Simulation summary

[PET-MAD-S 1.6 (machine-learned potential)] TaVWSi6 (010) surface in Fmm2, No. 42, film thickness 11.9 Å: surface energy = 2.0 J/m2
[MS2] K2NaNbSe4 (100) surface in I-42m, No. 121, film thickness 12.0 Å: ionization energy = 5.8 eV
[r2SCAN+rVV10] Pt5Se9Te in P1, No. 1, neutral Pt-on-Se antisite (PtSe) (site 7 of 9), 30-site supercell: mean outward shift of the defect site's first shell of neighbours = -0.049 Å, largest shift of a host atom = 0.156 Å
[r²SCAN] Zr6ZnN in P-1, No. 2, Nb substituting for Zr (NbZr) (13-fold site), 1/18 substitution: substitution energy = 0.5 eV
[HISS] TiMoC in R3m, No. 160, Cr substituting for Mo (CrMo) (site 2 of 2), 1/8 substitution: density of states within about 0.4 eV of the Fermi level = 0.440 states/eV per atom
[LAK] MgIn2Se4 in I-4, No. 82, Hg substituting for In (HgIn) (site 1 of 2), 1/10 substitution: net spin moment of the cell = 1 μB, largest spin moment on one atom = 0.108 μB
[HSE] Au3Cu8 in C2/m, No. 12: density of states within about 0.4 eV of the Fermi level = 0.231 states/eV per atom
[rMS-RPBEl] Ca2MgS3 (001) surface in Immm, No. 71, film thickness 11.6 Å: electron affinity = 1.2 eV
[AM05] Ga5AlN3Sb3 in Cm, neutral Al-on-Sb antisite (site 2 of 2), 36-atom cell, from the pure elements (remark: doubtful: it includes the strain energy of another functional's geometry): formation energy = 1.5 eV
[r²SCAN] Fe3PtNi4 in Pmmm, No. 47, neutral Ni-on-Pt antisite (NiPt), 32-site supercell: density of states within about 0.4 eV of the Fermi level = 0.712 states/eV per atom, spin polarisation near the Fermi level = -58.93 %, net spin moment of the cell = 48.88 μB, largest spin moment on one atom = 3.207 μB
[HSE12s] TaCo3 (100) surface in I4/mmm, No. 139, film thickness 3.6 Å: net magnetic moment = 1.0 μB/atom
[HSE] HgZn7SeTe7 in Pm, No. 6, neutral Hg-on-Zn antisite (HgZn) (site 2 of 7), 32-atom supercell, elemental reference states (remark: doubtful: it includes the strain energy of another functional's geometry): formation energy = 0.9 eV
[rev-vdW-DF2] MgLa2CoC in P4/mmm, No. 123, Fe substituting for Co (FeCo), 1/6 substitution (remark: doubtful: it includes the strain energy of another functional's geometry): substitution energy = 0.1 eV
[GGA-PBEsol] CuZr2Sb3 in P-4m2, No. 115, neutral Cu monovacancy (VCu), 24-site supercell: density of states within about 0.4 eV of the Fermi level = 0.563 states/eV per atom
[WC] Pt3Al in Pm-3m: density of states within about 0.4 eV of the Fermi level = 0.598 states/eV per atom
[optB88-vdW] Hf2AgCu in P4mm, Zn substituting for Ag, 1 in 8 (remark: doubtful: it includes the strain energy of another functional's geometry): substitution energy = -0.1 eV
[GGA-PBEsol] kotulskite (PdTe) in P63/mmc: volume = 21 Å³/atom; vs lab value: volume 21.17 Å³/atom (diffraction)
[r²SCAN] Sr2Ca3Zn2 in C2/m, No. 12: shortest distance between two atoms = 3.150 Å
[HSE] BaLa2SnO6 (001) surface in P21/c, No. 14, film thickness 8.7 Å: calculated smallest direct gap = 3.820 eV
[r²SCAN] LiPbBr3 in P21/m, No. 11, Na substituting for Li (NaLi), 1/6 substitution: lattice constant a = 7.327 Å, lattice constant b = 4.474 Å, lattice constant c = 10.20 Å, mean distance from the doped site to its 4 nearest neighbours = 2.814 Å, change in volume per atom = 2.236 %
[SevenNet-0 (machine-learned potential)] NbO2F in Imma, No. 74: volume = 16 Å³/atom
[HSE] Pd2Au3In8 in Cmmm, No. 65: density of states within about 0.4 eV of the Fermi level = 0.289 states/eV per atom
[DFT-LDA] RuNi4Al5 in C2/m, (110) surface, 7.7 Å film (remark: doubtful: it includes the strain energy of another functional's geometry): surface energy = 2.2 J/m2
[HSE] Zr5Sb3 in P63/mcm, neutral Zr interstitial, 32-atom cell: density of states within about 0.4 eV of the Fermi level = 0.588 states/eV per atom